Simulation summary

[PET-MAD-S 1.6+D3(BJ) (machine-learned potential)] BaSr3S4 (P4/mmm), (110) surface, 15.2 Å film: surface energy σ = 0.52 J m⁻²
[DFT (PBEsol)] Al4AsInP4 (Imm2) (remark: without LO-TO splitting): highest phonon wavenumber at q = 0 (without LO–TO splitting) = 451 cm-1
[vdW-DF2] lanthanum dititanate (La2Ti2O7) (C2/m), (110)-oriented surface, thickness t = 11.6 Å: calculated min. direct gap = 3.740 eV [observed: bulk La2Ti2O7 (P21): optical gap 4.0 eV]
[PBEsol+DMFT] CoMnRuSi (F-43m): maximum dynamically screened moment of a d shell in the paramagnetic state = 3.297 μ_B, maximum instantaneous local moment of a d shell = 3.506 μ_B
[r2SCAN meta-GGA] Nb6FeSn (Pm-3), Ti substituting for Nb, 1 in 24: cell parameter a = 5.204 Å, relative variation of the volume per atom = 1.330 %
[r2SCAN meta-GGA] Al2Sc9Zr (P4/mmm): average DOS within approximately ±0.4 eV of the Fermi level = 1.245 states/eV per atom
[DFT (PBEsol)] Ba2Br2CP2 (C2/m): hole effective mass (harmonic mean over directions) = 0.775 m_0, G_Hill = 6.59 GPa, Hill-averaged Young's modulus = 18.36 GPa, highest zone-center phonon frequency of the computed cell = 1291 cm-1, Poisson's ratio from the Hill-averaged bulk and shear moduli = 0.392, polycrystalline longitudinal sound velocity = 3.131 km/s
[DFT (PBEsol)] scandium(III) sulfide (Sc2S3) (Fddd), La atom occupying a Sc lattice site (site 2 of 2), 1 in every 16 substituted: substitution energy = 0.25 eV
[r2SCAN meta-GGA] niobium gallium carbide MAX phase (P63/mmc), Se atom occupying a C lattice site, 1 in every 8 substituted: average DOS within approximately ±0.4 eV of the Fermi level = 0.460 states/eV per atom
[HSEsol] Fr2I5Tl3 (C2/m), (010)-oriented surface, thickness t = 5.1 Å: IP = 5.66 eV
[DFT (PBEsol)] Ge2SnSiO8 (Imm2): bulk modulus K = 229 GPa
[PET-MAD-S 1.6 (machine-learned potential)] CdCs2GeTe4 (I-42m), (100)-oriented surface, thickness t = 18.0 Å: surface energy σ = 0.19 J m⁻²
[r2SCAN+D3(BJ)] InSbSe (Pm), 2D form, 2L: cleavage energy Ecl = 0.28 J m⁻²
[HSE06 hybrid DFT] ZrTi3Ru2 (P4/mmm): average DOS within approximately ±0.4 eV of the Fermi level = 0.550 states/eV per atom
[HSE06 hybrid DFT] NaO (Immm), (010) surface, 14.5 Å film: IP = 4.75 eV
[DFT-LDA] AgCoNiSb4 (C2/m) (remark: doubtful: it includes the strain energy of another functional's geometry): formation energy = 0.02 eV per atom
[r2SCAN meta-GGA] L21 Ag2ErIn, (110)-oriented surface, thickness t = 9.7 Å: surface energy σ = 1.06 J m⁻²
[SCAN] chalcopyrite silver aluminum telluride, Ti atom occupying an Al lattice site, x_Ti = 25%: net μ_spin per cell = 1 μ_B, maximum site-projected spin moment = 0.991 μ_B
[DFT-LDA] Al2HfTi2, thin film exposing the (100) face, thickness t ≈ 7 Å (ordered-cell indices), In substitution at the outermost Al sites: workfunction = 4.23 eV
[DD-RSH-CAM] delafossite copper gallium oxide (R-3m), Ag atom occupying a Cu lattice site, x_Ag = 25%: calculated width of the largest electronic gap close to EF = 2.942 eV, calculated E_gap (HOMO-LUMO) = 2.942 eV [observed: undoped CuGaO2 (R-3m): band gap 2.55 eV (powder, optical absorption)]
[HSE06 hybrid DFT] PtRu6Ta5 (Immm), (010)-oriented surface, thickness t = 10.2 Å: workfunction = 3.85 eV
[DFT-LDA] MoNTa (P4/nmm), Se atom occupying a N lattice site, 1 in every 8 substituted (remark: doubtful: it includes the strain energy of another functional's geometry): substitution energy = 5.93 eV
[DFT (PBEsol)] CsGdMnSe3 (Cmcm), neutral Se vacancy (next to 2 Mn), 36 atoms per supercell, pure elements as reference (remark: not the ground state): formation enthalpy = 3.74 eV
[PET-OMat-S (machine-learned potential)] GeKLaS4 (P21), neutral Ge vacancy, 28 atoms per supercell, pure elements as reference: formation enthalpy = 3.32 eV
[rigid-ion Morse (force field)] Ge2TiSiO8 (Pmmm): transverse elastic wave velocity in the polycrystal = 5.356 km/s, θD^el = 841.4 K
[HSE06 hybrid DFT] As7In8Sb (R3), Se atom occupying an As lattice site (site 2 of 3), 1 in every 14 substituted: calculated E_gap (HOMO-LUMO) = 0.000 eV
[DFT (PBEsol)] AsGeNb (P4/nmm), (100)-oriented surface, thickness t = 5.3 Å: surface energy σ = 1.84 J m⁻²
[r2SCAN meta-GGA] BaSrRh2Co2Sn4 (Imma): average DOS within approximately ±0.4 eV of the Fermi level = 0.775 states/eV per atom, alloy formation enthalpy from the P4/nmm parent compounds BaRhCoSn2 and SrRhCoSn2 = 2.740 meV per atom
[SOGGA] Ag3GeS4 (Pmn21), neutral Ge vacancy, 32 atoms per supercell, pure elements as reference (remark: doubtful: it includes the strain energy of another functional's geometry): formation enthalpy = 1.59 eV
[r2SCAN+SOC] CNbTa3 (P-1), neutral Ta vacancy (site 2 of 3), 30 atoms per supercell: average DOS within approximately ±0.4 eV of the Fermi level = 0.698 states/eV per atom
[SG4] LaScSn6 (P4/mmm), neutral La vacancy, 32 atoms per supercell, pure elements as reference (remark: doubtful: it includes the strain energy of another functional's geometry): formation enthalpy = 2.89 eV
[rev-vdW-DF2] LaSc3Zn4 (P4/mmm): average DOS within approximately ±0.4 eV of the Fermi level = 0.949 states/eV per atom